{"formula": "PbSiGe6", "sg": "Amm2", "case": "-0.8% uniaxial strain along [010]", "xc": "PBEsol", "remark": "doubtful: the k-mesh, or the interpolation on it, may be too coarse", "density of states within about 0.2 eV of the Fermi level [states/eV per atom]": 0.067}
{"formula": "CrMg3O5", "sg": "P4/nmm", "xc": "PBE+U", "magnetic moment [μB per atom]": 0.2}
{"formula": "GeSiO4", "sg": "P21", "case": "+1.5% uniaxial strain along [100]", "xc": "r²SCAN", "volume [Å³ per atom]": 16}
{"formula": "AgLi2HF2", "sg": "P-3m1", "xc": "SevenNet-l3i5 (machine-learned potential)", "volume [Å³ per atom]": 11}
{"formula": "BiCuPd2", "sg": "P-6m2", "xc": "PET-MAD-S 1.6 (machine-learned potential)", "volume [Å³ per atom]": 19}
{"formula": "NbTaLiNaO6", "sg": "C2", "case": "-2% (100) biaxial strain", "xc": "PBEsol", "theoretical band gap [eV]": 3.9}
{"formula": "Ga2Li2Se3S", "sg": "Cm", "xc": "PBEsol", "shortest distance from Ga to its first shell of neighbours [Å]": 2.273, "longest distance from Ga to its first shell of neighbours [Å]": 2.543}
{"formula": "hexagonal CrSi2", "case": "[0001] axis strained by +2.4%, remaining dimensions unchanged", "xc": "r²SCAN", "remark": "without LO-TO splitting", "highest zone-center phonon [cm⁻¹]": 470, "experimental value": "unstrained CrSi2 (P6422): highest zone-centre phonon = 456 cm⁻¹ (single crystal, 295 K, circularly polarised Raman)"}
{"formula": "cubic NbN", "xc": "AM05", "volume [Å³ per atom]": 11, "experimental value": "volume = 10.50 Å³/atom (diffraction)"}
{"formula": "CoTaC2", "sg": "Pnma", "xc": "PBE", "volume [Å³ per atom]": 10}
{"formula": "AlYO3", "sg": "P3m1", "xc": "MACE-MPA-0 (machine-learned potential)", "remark": "doubtful: it relaxed to a cell whose proportions differ from the given one's by over 8%; without LO-TO splitting", "highest zone-center phonon [cm⁻¹]": 747}
{"formula": "Ga6Se7", "sg": "P21/m", "xc": "PBEsol", "volume [Å³ per atom]": 21}
{"formula": "monoclinic HfO2", "case": "-1.5% (010) biaxial strain", "xc": "PBE", "electron effective mass [electron masses]": 1.19}
{"formula": "In3AlP4", "sg": "P-43m", "xc": "r²SCAN", "remark": "without LO-TO splitting", "highest zone-center phonon [cm⁻¹]": 394}
{"formula": "V2TiHfO8", "sg": "Cm", "case": "+2.4% equibiaxial strain in (010), other strain components zero", "xc": "PBEsol", "mean distance to the nearest neighbour [Å]": 1.863, "shortest distance from Hf to its first shell of neighbours [Å]": 2.006, "longest distance from Hf to its first shell of neighbours [Å]": 2.152}
{"formula": "zinc-blende AlN", "xc": "vdW-DF-C09", "volume [Å³ per atom]": 11, "experimental value": "AlN (P63mc): volume = 10.43 Å³/atom (diffraction)"}